Calculated properties

crystal & symmetry & case & experimental value & method & remark & calculated band gap [eV] \\
\hline
BaLaCd$_{10}$ & Pmmm & - & - & DFT-PBEsol & - & 0.00 \\
CuIn$_{5}$Se$_{8}$ & P-42m & +2% equibiaxial strain in (001), other strain components zero & CuIn5Se8 (P-42m): band gap = 1.32 eV (film) & DFT-PBE & doubtful: the gap is so narrow that the bands may be crossed or inverted & 0.13 \\
tetragonal PTO & - & - & - & DFT-HSE06 & - & 3.05 \\
Y$_{6}$CoBr$_{10}$ & P-1 & - & - & DFT-PBE & doubtful: the gap is so narrow that the bands may be crossed or inverted & 0.10 \\
LaGa$_{2}$ & P6/mmm & fixed YGa$_{2}$ cell & unstrained LaGa2 (P6/mmm): band gap = 0 eV (a metal, no gap) & revTPSS & - & 0.00 \\
CdSiCl$_{6}$ & - & 2D form & - & DFT-PBE & - & 3.73 \\
SiO2 & I4/mmm & at 9 GPa & SiO2 (phase not stated) at ambient pressure: band gap = 9.0 eV (300 K) & DFT-r2SCAN & - & 6.03 \\
HgZn$_{2}$Sn$_{3}$P$_{6}$ & P-4m2 & (110) in-plane biaxial strain of -2% & - & DFT-PBE & - & 0.00 \\
TaVSe$_{5}$ & I4mm & - & - & optB86b-vdW & - & 0.00 \\
BaSnHfZrO6 & I-4 & - & - & DFT-HSE06 & - & 3.70 \\
Al4TeSeS2 & P3m1 & at 6 GPa & - & HSE06@PBE & - & 0.71 \\
SiSn & P3m1 & - & - & HSE06@PBE & - & 0.71 \\
Zn$_{2}$STe & P3m1 & at p = 1.5 GPa & ZnS0.5Te0.5 (alloy) at ambient pressure: band gap = 2.36 eV & TASK & - & 1.59 \\
Bi7Sb & R3m & -2% uniaxial strain along [0001] & - & DFT-PBE & - & 0.00 \\
SbSe & Fm-3m & - & - & AM05 & - & 0.00 \\
PtPdSi$_{2}$ & Pmn2$_{1}$ & - & - & RPBE+SOC & - & 0.00 \\
W$_{2}$Mo$_{2}$S$_{5}$Se$_{3}$ & P3m1 & - & - & SCAN & - & 0.79 \\
HfZr$_{3}$Se$_{8}$ & Pmmm & - & - & DFT-HSE06 & - & 0.00 \\
SiGe & Pmma & - & Si0.5Ge0.5 (alloy, amorphous): optical gap = 1.45 eV (film, hydrogenated a-Si,Ge:H, about 50 at.% Ge, glow discharge, Tauc plot) & PW91 & - & 0.26 \\
SnWO$_{5}$ & Pm & (001) in-plane biaxial strain of -1.6% & - & DFT-r2SCAN & - & 1.15 \\
GaAl$_{5}$N$_{6}$ & R3 & - & - & DFT-r2SCAN & - & 4.26 \\
TaNbRu$_{6}$ & P4/mmm & under uniaxial strain of +0.75% in the [100] direction & - & DFT (LDA) & - & 0.00 \\
CsAlOS & Pmm2 & - & - & PW91 & doubtful: the gap is so narrow that the bands may be crossed or inverted & 0.09 \\
2H-gold & - & shear strain of +1.8% between the [1-100] and [0001] directions & unstrained Au (Fm-3m): band gap = 0 eV (a metal, no gap) & DFT-r2SCAN & - & 0.00 \\
TlGaSeTe & P4mm & - & - & optB88-vdW & - & 0.00 \\
InAlPAs & Pmm2 & - & - & revPBE+D3(BJ) & - & 1.19 \\
AsTaO$_{4}$ & Pmn2$_{1}$ & - & - & PBE0@PBE & - & 4.07 \\
3R-molybdenum disulphide & - & -3% equibiaxial strain in (0001), other strain components zero & - & GW (G₀W₀@PBE) & - & 1.20 \\
Al$_{4}$PSb$_{3}$ & P-4m2 & shear strain of +3% between the [001] and [110] directions & - & GW (G₀W₀@PBE) & - & 1.30 \\
Mo2SSeTe2 & P3m1 & +2% biaxial strain in the (0001) plane, other dimensions held & - & PBE0 & doubtful & 0.92 \\
MgCdTe$_{2}$ & R3m & - & - & vdW-DF-C09 & - & 1.42 \\
NaLiAs2Se4 & Cm & +1% uniaxial strain along [010] & - & DFT-HSE06 & - & 0.87 \\